With HSE06@PBE, we obtain for Cd6S5Se (Cm) a theoretical smallest direct gap of 1.905 eV. Calculations on 6H-carborundum (started as P63mc) with PBEsol yield a theoretical smallest direct gap of 3.016 eV. As measured, SiC (3C, F-43m) has a smallest direct gap of 6.0 eV (298 K). With LDA, we obtain for SiGe5 (I-4m2) (at 4.5 GPa) a theoretical smallest direct gap of 0.456 eV. Calculations on Ba2ZrTiO6 (P4mm) (+2% uniaxial strain along [100], other dimensions held) with HSE03 yield a theoretical smallest direct gap of 3.771 eV. Calculations on rock-salt barium monosulfide (Fm-3m) (+1.5% biaxial strain in the (001) plane) with PBEsol yield a theoretical smallest direct gap of 2.106 eV. Experiment gives unstrained BaS (NaCl structure, Fm-3m) a smallest direct gap of 3.94 eV (2 K, at X). With HSE06@PBE, we obtain for Al3P2As (Imm2) a theoretical smallest direct gap of 2.278 eV. Calculations on Mo3WS8 (Imm2) with GFN1-xTB (tight binding) (remark: doubtful: it relaxed to a cell whose proportions differ from the given one's by over 8%) yield a theoretical smallest direct gap of 1.248 eV. Calculations on TiCd2SiO6 (Fm-3m) with HSE06 yield a theoretical smallest direct gap of 2.202 eV. Calculations on ordered Cd0.5Zn0.5S0.5Se0.5 (Pmm2) (+0.8% uniaxial strain along [001]) with PBE yield a theoretical smallest direct gap of 0.860 eV. Measurements on Cd0.5Zn0.5S0.5Se0.5 (wurtzite, P63mc) find a band gap of 2.43 eV (film, 300 K, optical transmission). Calculations on trirutile magnesium antimonate (+3% biaxial strain in the (001) plane, other dimensions held) with revPBE+D3(BJ) yield a theoretical smallest direct gap of 0.776 eV. Measurements on unstrained MgSb2O6 (P42/mnm) find a band gap of 4.05 eV (powder, UV-vis diffuse reflectance). With HSE06, we obtain for Ag3IBr2 (P-3m1) a theoretical smallest direct gap of 1.539 eV. Calculations on rutile titanium(IV) oxide (+2.4% uniaxial strain along [001], other dimensions held) with HSEsol yield a theoretical smallest direct gap of 3.195 eV. In the lab, unstrained TiO2 (rutile, P42/mnm) shows a smallest direct gap of 3.2 eV. With PBEsol, we obtain for trigonal Se (P3221) a theoretical smallest direct gap of 0.423 eV. Experiment gives it a smallest direct gap of 1.95 eV (at an unstated temperature). With HSE06, we obtain for ScBiAl2O6 (scandium bismuth aluminum oxide) (R3) (+3% biaxial strain in the (0001) plane, other dimensions held) a theoretical smallest direct gap of 4.242 eV. With PBE+D3(BJ), we obtain for CdZn2Te3 (P63mc) a theoretical smallest direct gap of 0.923 eV. Calculations on ordered Ba0.5Ca0.5TiO3 (P4/mmm) (on the lattice of BaSrTi2O6) with SCAN yield a theoretical smallest direct gap of 2.210 eV.